First-principles data

We ran DFT-HSE06 on Ta5Nb4 (Fmmm) (-1.5% uniaxial strain parallel to [010]) and found that its cell volume per atom is 17.9 Å³/atom.
When Ca2Nb2SnGe (Cmcm) is calculated with SevenNet-l3i5 (machine-learned potential), the cell volume per atom is 23.5 Å³/atom.
When Pd9NiCu2 (P4/mmm) is calculated with DFT-PBEsol, the cell volume per atom is 13.7 Å³/atom.
We ran DFT-PBEsol on Co2NiCu2 (R-3m) and found that its cell volume per atom is 10.8 Å³/atom.
In experiments on C4H12Br6O4Ta2 (P-1) at ambient pressure, the volume is 14.38 Å³/atom (100 K, diffraction). When C4H12Br6O4Ta2 (P-1) (at p = 0.5 GPa) is calculated with r²SCAN+D3(BJ)-ATM+SOC, the cell volume per atom is 14.2 Å³/atom.
When LuFeSi (P-62m) is calculated with DFT-PBEsol, the cell volume per atom is 15.8 Å³/atom.
We ran PET-OMat-S (machine-learned potential) on Fe2Pt6CuAg (Cm) and found that its cell volume per atom is 14.9 Å³/atom.
Experimentally, unstrained Si (Fd-3m) has a volume of 20.02 Å³/atom (300 K, diffraction). When simple cubic Si (under biaxial strain of +0.75% in the (001) plane) is calculated with DFT-PBEsol (remark: doubtful: the k-mesh, or the interpolation on it, may be too coarse), the cell volume per atom is 16.2 Å³/atom.
When A15 Cr3Rh (Pm-3n) (under biaxial strain of -0.5% in the (001) plane) is calculated with DFT-HSE06, the cell volume per atom is 11.8 Å³/atom.
When Zn2InSn2 (I4/mmm) is calculated with DFT-PBEsol, the cell volume per atom is 22.7 Å³/atom.
When PbIn2SnO6 (R-3) (at 6 GPa) is calculated with PET-MAD-S 1.6 (machine-learned potential), the cell volume per atom is 15.0 Å³/atom.
When Mg2TlSbN4 (Pmn21) is calculated with DFT-HSE06, the cell volume per atom is 14.2 Å³/atom.
When B6P3AsSb2 (P3m1) is calculated with DFT-PBEsol, the cell volume per atom is 14.0 Å³/atom.
When Cr3AgSe8 (C2/m) is calculated with DFT-PBEsol, the cell volume per atom is 22.4 Å³/atom.
When NiPtO4 (P-3m1) is calculated with rVV10, the cell volume per atom is 11.1 Å³/atom.
We ran DFT-r2SCAN on Y5Cu4Ga (P4/mmm) (at p = 2 GPa) and found that its cell volume per atom is 20.6 Å³/atom.
When Ba3GeTe4 (P4/mmm) is calculated with DFT-PBEsol, the cell volume per atom is 38.5 Å³/atom.
When W3VS6Se2 (P3m1) (at p = 4 GPa) is calculated with rVV10, the cell volume per atom is 17.9 Å³/atom.
We ran SevenNet-l3i5 (machine-learned potential) on CeNiMg (P-62m) and found that its cell volume per atom is 20.6 Å³/atom.
We ran DFT-PBEsol on SrTe3 (P-421m) and found that its cell volume per atom is 31.1 Å³/atom.
We ran DFT-HSE06 on Ti12CO3N2 (Cmm2) (at p = 2.5 GPa) and found that its cell volume per atom is 12.0 Å³/atom.
When Cs2GaH4F (P4/mmm) is calculated with SevenNet-0 (machine-learned potential), the cell volume per atom is 21.9 Å³/atom.
Measurements on C4H8N10O8 (P-1) find a volume of 9.79 Å³/atom (296 K, diffraction). When C4H8N10O8 (P-1) is calculated with DFT (LDA), the cell volume per atom is 8.7 Å³/atom.
We ran PET-OMat-S+D3(BJ) (machine-learned potential) on CH3N3O2Se (P-1) and found that its cell volume per atom is 12.1 Å³/atom.
When Hf3ZrBi2P2 (P3m1) is calculated with DFT-PBEsol, the cell volume per atom is 20.9 Å³/atom.
When PuSe2 (P4/nmm) is calculated with DFT-r2SCAN, the cell volume per atom is 23.8 Å³/atom.
We ran MACE-MPA-0 (machine-learned potential) on Rh2Pd2SbAs (P4mm) (-2% uniaxial strain along [110]) and found that its cell volume per atom is 16.9 Å³/atom.
When Co4P4Se3S (R3) is calculated with DFT-HSE06, the cell volume per atom is 14.0 Å³/atom.
When In2ZnSiO4 (C2/m) (under biaxial strain of +4.5% in the (001) plane) is calculated with PET-MAD-S 1.6 (machine-learned potential), the cell volume per atom is 12.8 Å³/atom.
When YSb2O4Cl (P4/mmm) is calculated with LAK, the cell volume per atom is 16.2 Å³/atom.
We ran DFT-r2SCAN on Cr2NiAu (P4/mmm) (-1.2% uniaxial strain along [110]) and found that its cell volume per atom is 14.0 Å³/atom.
We ran DFT-PBEsol on BaCaO2 (P4/mmm) and found that its cell volume per atom is 17.6 Å³/atom.